Relaxed structures from a DFT study of interstitial Co in As2Se3 (C2/m)

They can include metastable forms and reference structures, such as a clean host or a free molecule. Learned potentials proposed many of the starting structures, and made any amorphous part.

A periodic cell (20 As, 1 Co and 30 Se atoms, net moment 3 μB), relaxed in DD-RSH-CAM with forces of up to 0.11 eV/Å left:
51
Lattice="-0.8078 0 9.4708 6.8407 -9.333 0.0162 6.8407 9.333 0.0162" pbc="T T T"
Se 4.978 1.817 0.341
Se 5.01 5.599 0.349
Se 5.004 -5.573 0.353
Se 5.003 -1.89 0.354
Se 11.822 0.05 0.357
As 9.484 -3.731 0.959
As 2.722 -1.899 1.286
As 9.533 0.042 1.32
As 2.688 1.828 1.304
As 9.563 3.767 1.301
Se 7.048 -7.388 2.792
Se 7.09 -3.732 2.765
Se 7.05 -0.078 2.792
Se 7.089 3.837 2.755
Se 7.089 7.353 2.753
Co 5.04 5.597 3.108
Se 3.506 -3.734 3.16
Se 10.308 -1.735 3.237
Se 3.294 0.002 3.196
Se 10.138 1.863 3.213
Se 3.465 3.6 3.224
As 1.058 0.074 4.04
As 8.085 -5.488 4.115
As 8.087 -1.972 4.113
As 7.902 1.796 4.058
As 8.158 5.601 4.137
As 4.897 -5.524 5.437
As 4.895 -1.94 5.44
As 11.711 0.201 5.42
As 4.865 1.663 5.405
As 5.246 5.597 5.79
Se 9.746 -3.733 6.216
Se 2.632 -1.884 6.284
Se 2.617 1.819 6.344
Se 9.475 3.751 6.301
Se 9.462 0.047 6.36
Se 5.808 -7.331 6.786
Se 5.834 -3.732 6.806
Se 5.803 -0.133 6.791
Se 5.87 3.317 6.789
Se 5.874 7.885 6.791
As 10.28 -1.721 8.047
As 3.435 3.587 8.033
As 3.298 -3.734 8.109
As 3.363 -0.052 8.239
As 10.208 1.918 8.254
Se 7.922 -5.621 9.022
Se 7.924 -1.847 9.02
Se 7.876 5.598 9.143
Se 1.045 -0.031 9.172
Se 7.89 1.896 9.186

A periodic cell (20 As, 1 Co and 30 Se atoms, charge +2, net moment 3 μB), relaxed in DD-RSH-CAM:
51
Lattice="-0.8078 0 9.4708 6.8407 -9.333 0.0162 6.8407 9.333 0.0162" pbc="T T T"
Se 5.061 -5.588 0.285
Se 5.064 -1.874 0.284
Se 11.819 0.033 0.299
Se 4.979 1.84 0.28
Se 4.967 5.604 0.34
As 9.429 -3.741 1.066
As 2.786 -1.91 1.257
As 2.648 1.756 1.32
As 9.623 3.782 1.275
As 9.486 0.112 1.352
Se 7.134 3.839 2.723
Se 7.134 7.365 2.716
Se 7.094 -7.444 2.753
Se 7.09 -3.73 2.824
Se 7.1 -0.02 2.767
Co 5.054 5.596 2.945
Se 3.581 -3.731 3.169
Se 3.351 0.01 3.231
Se 3.484 3.608 3.231
Se 10.332 -1.744 3.254
Se 10.191 1.861 3.255
As 1.106 0.007 4.069
As 7.948 1.859 4.098
As 8.239 5.604 4.146
As 8.102 -5.536 4.15
As 8.117 -1.942 4.171
As 4.862 -5.6 5.398
As 4.863 -1.87 5.395
As 11.641 0.008 5.415
As 4.805 1.86 5.397
As 4.807 5.6 5.55
Se 9.37 -3.73 6.226
Se 2.628 -1.876 6.268
Se 2.577 1.85 6.338
Se 9.467 3.749 6.287
Se 9.414 0.019 6.357
Se 5.815 -3.733 6.747
Se 5.773 -7.471 6.786
Se 5.777 0.006 6.782
Se 5.784 3.718 6.775
Se 5.787 7.481 6.77
As 3.361 -3.739 8.073
As 3.29 3.577 8.15
As 10.134 -1.715 8.176
As 3.39 -0.048 8.183
As 10.226 1.908 8.203
Se 7.828 -5.639 9.131
Se 7.835 -1.829 9.143
Se 1.038 -0.061 9.182
Se 7.877 1.921 9.212
Se 7.917 5.599 9.167

A periodic cell (20 As and 30 Se atoms), relaxed in HSE06:
50
Lattice="-0.8078 0 9.4708 6.8407 -9.333 0.0162 6.8407 9.333 0.0162" pbc="T T T"
Se 5.032 1.922 0.245
Se 5.008 -5.66 0.345
Se 5.009 -1.805 0.343
Se 11.871 -0.053 0.264
Se 4.925 5.602 0.361
As 2.735 -1.872 1.319
As 9.575 3.744 1.334
As 9.531 -3.729 1.438
As 9.369 0.03 1.409
As 2.526 1.84 1.394
Se 7.159 -7.529 2.681
Se 7.158 0.062 2.682
Se 7.063 3.781 2.699
Se 7.065 7.418 2.697
Se 7.122 -3.732 2.96
Se 3.439 -3.735 3.171
Se 10.322 -1.855 3.208
Se 3.482 3.722 3.197
Se 3.392 -0.06 3.252
Se 10.232 1.924 3.269
As 1.144 -0.052 4.036
As 8.039 5.6 4.047
As 7.984 1.918 4.053
As 8.203 -5.505 4.298
As 8.2 -1.955 4.293
As 4.736 5.6 5.284
As 4.826 -5.609 5.428
As 4.827 -1.859 5.428
As 11.604 -0.002 5.444
As 4.763 1.87 5.425
Se 9.254 -3.731 6.064
Se 2.608 -1.906 6.329
Se 9.395 0.013 6.316
Se 2.554 1.854 6.3
Se 9.448 3.771 6.344
Se 5.786 -7.481 6.75
Se 5.827 -3.734 6.735
Se 5.785 0.013 6.75
Se 5.676 3.801 6.709
Se 5.676 7.398 6.712
As 3.285 -3.734 8.072
As 10.107 -1.775 8.303
As 3.359 0.018 8.265
As 10.197 1.848 8.281
As 3.263 3.639 8.285
Se 1.033 -0.006 9.196
Se 7.873 1.87 9.21
Se 7.909 5.599 9.15
Se 7.798 -5.639 9.311
Se 7.799 -1.832 9.313

A periodic cell (20 As and 30 Se atoms), relaxed in DD-RSH-CAM:
50
Lattice="-0.8078 0 9.4708 6.8407 -9.333 0.0162 6.8407 9.333 0.0162" pbc="T T T"
Se 5.001 -5.601 0.276
Se 4.991 -1.883 0.3
Se 11.862 0.016 0.27
Se 5.007 1.853 0.298
Se 5.026 5.596 0.274
As 9.58 -3.757 1.34
As 2.693 -1.857 1.314
As 9.55 -0.001 1.318
As 2.715 1.851 1.313
As 9.541 3.745 1.349
Se 7.097 -7.468 2.722
Se 7.14 -3.743 2.725
Se 7.151 -0.015 2.745
Se 7.13 3.733 2.754
Se 7.101 7.471 2.757
Se 3.462 -3.72 3.178
Se 10.339 -1.887 3.236
Se 3.444 -0.01 3.166
Se 10.325 1.877 3.224
Se 3.467 3.704 3.181
As 8.075 -5.612 4.075
As 8.113 -1.88 4.101
As 1.223 0 4.068
As 8.107 1.86 4.105
As 8.096 5.602 4.109
As 4.79 -5.607 5.396
As 4.846 -1.872 5.433
As 11.619 -0.004 5.387
As 4.85 1.858 5.424
As 4.81 5.588 5.39
Se 9.43 -3.756 6.299
Se 2.602 -1.859 6.259
Se 9.401 -0.02 6.279
Se 2.613 1.853 6.278
Se 9.403 3.74 6.275
Se 5.749 -7.479 6.73
Se 5.781 7.463 6.721
Se 5.779 -3.747 6.771
Se 5.807 -0.003 6.791
Se 5.8 3.734 6.751
As 3.317 -3.739 8.174
As 10.174 -1.873 8.169
As 3.323 -0.007 8.169
As 10.179 1.857 8.182
As 3.346 3.728 8.16
Se 7.895 -5.584 9.204
Se 7.894 -1.863 9.213
Se 1.034 -0.007 9.163
Se 7.875 1.843 9.24
Se 7.868 5.582 9.212

A periodic cell (20 As, 1 Co and 30 Se atoms, charge +2, net moment 3 μB), relaxed in HSE06:
51
Lattice="-0.8078 0 9.4708 6.8407 -9.333 0.0162 6.8407 9.333 0.0162" pbc="T T T"
Se 4.999 1.837 0.249
Se 5.063 -5.607 0.274
Se 5.061 -1.858 0.276
Se 11.835 0.026 0.269
Se 4.951 5.599 0.415
As 9.422 -3.732 1.102
As 2.784 -1.918 1.241
As 9.627 3.789 1.252
As 9.449 0.132 1.381
As 2.586 1.736 1.377
Se 7.136 -7.471 2.723
Se 7.128 -0.001 2.72
Se 7.129 3.867 2.719
Se 7.128 7.323 2.72
Se 7.114 -3.725 2.922
Co 5.063 5.599 2.977
Se 3.595 -3.737 3.172
Se 10.356 -1.772 3.217
Se 3.517 3.644 3.209
Se 3.33 -0.006 3.255
Se 10.174 1.865 3.268
As 1.077 -0.008 4.052
As 7.924 1.875 4.069
As 8.257 5.598 4.146
As 8.175 -1.943 4.213
As 8.2 -5.473 4.251
As 4.854 -5.608 5.388
As 4.852 -1.862 5.389
As 11.619 0.007 5.416
As 4.777 1.856 5.401
As 4.784 5.597 5.482
Se 9.321 -3.734 6.111
Se 2.627 -1.886 6.259
Se 9.469 3.747 6.277
Se 9.408 -0.01 6.374
Se 2.566 1.875 6.356
Se 5.815 -3.735 6.72
Se 5.774 3.743 6.711
Se 5.772 7.451 6.712
Se 5.769 -7.483 6.772
Se 5.765 0.012 6.776
As 3.368 -3.731 8.034
As 10.125 -1.684 8.206
As 3.4 -0.026 8.205
As 10.238 1.899 8.212
As 3.284 3.545 8.192
Se 7.831 -5.644 9.17
Se 7.833 -1.829 9.163
Se 1.037 -0.059 9.207
Se 7.883 1.924 9.215
Se 7.936 5.599 9.153

A periodic cell (20 As, 1 Co and 30 Se atoms, net moment 3 μB), relaxed in HSE06:
51
Lattice="-0.8078 0 9.4708 6.8407 -9.333 0.0162 6.8407 9.333 0.0162" pbc="T T T"
Se 11.789 0.068 0.241
Se 4.908 -5.547 0.308
Se 4.861 -1.871 0.344
Se 4.966 5.636 0.31
Se 4.922 1.824 0.359
As 9.478 -3.733 1.135
As 9.465 0.02 1.183
As 2.596 1.841 1.21
As 2.625 -1.781 1.262
As 9.487 3.769 1.415
Se 6.988 -7.432 2.726
Se 7.015 -3.659 2.76
Se 7.095 -0.066 2.806
Se 7.114 3.74 2.882
Se 3.33 3.772 2.909
Se 6.999 7.489 2.978
Se 3.456 -3.697 3.129
Se 10.268 -1.87 3.122
Se 3.345 0.073 3.095
Se 10.283 1.87 3.134
As 8.014 -5.558 3.972
As 8.079 -1.899 4.114
As 1.181 0.111 4.104
As 8.114 1.826 4.108
As 8.202 5.552 4.252
Co 5.225 6.882 4.639
As 4.867 4.538 5.158
As 4.831 -5.484 5.427
As 4.889 -1.83 5.499
As 11.774 0.278 5.529
As 5.112 1.942 5.644
Se 9.714 -3.843 6.178
Se 2.602 -1.803 6.207
Se 9.4 3.778 6.217
Se 9.496 0.039 6.266
Se 2.794 1.897 6.273
Se 5.761 -3.704 6.812
Se 5.89 7.821 6.772
Se 5.758 -7.218 6.893
Se 5.845 -0.186 7
Se 6.046 3.614 7.124
As 10.267 -1.821 8.032
As 3.347 0.057 8.125
As 3.208 -3.709 8.195
As 10.108 1.913 8.227
As 3.402 3.768 8.169
Se 7.898 -5.545 9
Se 7.899 -1.806 8.988
Se 0.984 0.016 9.073
Se 7.792 1.87 9.21
Se 7.799 5.605 9.187

A periodic cell (20 As, 1 Co and 30 Se atoms, charge -1, net moment 2 μB), relaxed in HSE06:
51
Lattice="-0.8078 0 9.4708 6.8407 -9.333 0.0162 6.8407 9.333 0.0162" pbc="T T T"
Se 5.033 -1.778 0.216
Se 5.047 -5.618 0.418
Se 4.869 1.917 0.441
Se 11.832 -0.024 0.463
Se 4.862 5.558 0.492
As 2.791 -1.877 1.152
As 9.487 -0.026 1.195
As 9.587 3.741 1.226
As 2.574 1.873 1.349
As 9.412 -3.666 1.443
Se 6.838 -3.267 2.567
Se 6.98 0.174 2.654
Se 6.904 -7.728 2.771
Se 7.038 3.832 2.82
Se 7.119 7.258 2.783
Se 10.165 1.92 3.026
Se 3.359 0.002 3.12
Se 3.592 -3.728 3.168
Se 10.161 -1.819 3.18
Se 3.057 3.791 3.244
As 7.897 -1.666 3.992
As 1.167 -0.189 4.029
As 7.976 1.936 4.007
As 8.209 5.525 4.161
As 7.801 -6.074 4.283
Co 5.796 -4.579 4.315
As 4.709 -6.587 5.282
As 5.034 -1.615 5.428
As 4.837 1.964 5.516
As 4.956 5.613 5.547
As 11.936 0.217 5.678
Se 2.764 -1.853 6.271
Se 2.583 1.871 6.32
Se 9.571 3.623 6.312
Se 9.511 -3.657 6.363
Se 9.666 -0.01 6.37
Se 6.03 -3.473 6.495
Se 5.837 0.199 6.885
Se 5.806 3.733 6.875
Se 5.948 7.279 6.932
Se 6.056 -7.494 7.201
As 3.472 -3.698 7.896
As 10.211 -1.88 8.102
As 3.345 0.094 8.217
As 3.238 3.834 8.321
As 10.371 1.85 8.377
Se 8.066 5.617 8.904
Se 7.889 -1.787 9.032
Se 1.03 -0.036 9.146
Se 7.975 1.919 9.113
Se 7.793 -5.557 9.215

A periodic cell (20 As, 1 Co and 30 Se atoms, charge +2, net moment 3 μB), relaxed in DD-RSH-CAM:
51
Lattice="-0.8078 0 9.4708 6.8407 -9.333 0.0162 6.8407 9.333 0.0162" pbc="T T T"
Se 5.103 -5.59 0.284
Se 5.078 -1.866 0.293
Se 11.855 0.018 0.313
Se 5.026 1.815 0.265
Se 4.93 5.568 0.355
As 9.405 -3.74 1.079
As 9.662 3.792 1.238
As 2.799 -1.934 1.259
As 9.511 0.154 1.356
As 2.459 1.701 1.437
Se 7.069 -7.586 2.637
Se 7.085 0.039 2.657
Se 7.143 3.822 2.675
Se 7.127 7.274 2.69
Co 5.034 5.588 2.921
Se 7.116 -3.645 2.951
Se 3.608 -3.76 3.158
Se 10.189 1.86 3.244
Se 10.345 -1.7 3.252
Se 3.263 -0.039 3.295
Se 3.454 3.633 3.277
As 0.974 -0.038 4.028
As 7.924 1.893 4.047
As 8.091 -1.773 4.126
As 8.261 5.57 4.13
As 8.258 -5.255 4.44
As 4.927 -5.623 5.401
As 4.871 -1.869 5.379
As 11.644 -0.017 5.404
As 4.751 1.847 5.378
As 4.786 5.58 5.509
Se 9.284 -3.709 6.164
Se 2.636 -1.915 6.244
Se 9.52 3.724 6.279
Se 9.434 0.025 6.382
Se 2.543 1.837 6.357
Se 5.85 -3.728 6.734
Se 5.754 3.724 6.731
Se 5.771 7.423 6.738
Se 5.829 -7.5 6.775
Se 5.772 0.006 6.76
As 3.373 -3.711 8.014
As 10.126 -1.65 8.225
As 3.426 -0.009 8.244
As 10.284 1.93 8.192
As 3.275 3.483 8.211
Se 7.837 -1.827 9.141
Se 7.944 5.594 9.128
Se 7.808 -5.671 9.194
Se 1.04 -0.077 9.212
Se 7.932 1.932 9.166

A periodic cell (20 As, 1 Co and 30 Se atoms, charge +1, net moment 2 μB), relaxed in DD-RSH-CAM:
51
Lattice="-0.8078 0 9.4708 6.8407 -9.333 0.0162 6.8407 9.333 0.0162" pbc="T T T"
Se 5.067 -5.607 0.273
Se 5.067 -1.857 0.273
Se 11.836 0.016 0.315
Se 4.996 1.853 0.299
Se 4.982 5.6 0.353
As 9.485 -3.73 1.205
As 2.793 -1.887 1.267
As 9.506 0.058 1.347
As 2.664 1.812 1.33
As 9.633 3.759 1.282
Se 7.148 3.81 2.708
Se 7.15 7.391 2.709
Se 7.089 -7.45 2.756
Se 7.093 -3.734 2.82
Se 7.086 -0.017 2.755
Co 5.157 5.597 3.097
Se 3.587 -3.734 3.185
Se 10.304 -1.782 3.197
Se 3.408 0.007 3.236
Se 3.463 3.645 3.185
Se 10.245 1.856 3.255
As 8.109 -5.561 4.146
As 8.109 -1.907 4.144
As 1.161 0.002 4.056
As 7.997 1.863 4.07
As 8.217 5.6 4.096
As 4.85 -5.605 5.385
As 4.851 -1.861 5.386
As 11.672 0 5.436
As 4.831 1.868 5.42
As 4.882 5.6 5.55
Se 9.443 -3.732 6.233
Se 2.626 -1.875 6.273
Se 9.442 -0.005 6.335
Se 2.602 1.87 6.317
Se 9.466 3.742 6.288
Se 5.825 -3.734 6.717
Se 5.808 -7.472 6.761
Se 5.806 0.004 6.764
Se 5.819 3.712 6.816
Se 5.819 7.489 6.815
As 3.375 -3.734 8.084
As 10.166 -1.772 8.201
As 3.384 -0.015 8.17
As 10.225 1.882 8.186
As 3.326 3.64 8.189
Se 7.863 -5.623 9.17
Se 7.863 -1.847 9.168
Se 1.058 -0.048 9.177
Se 7.899 1.913 9.192
Se 7.937 5.598 9.175
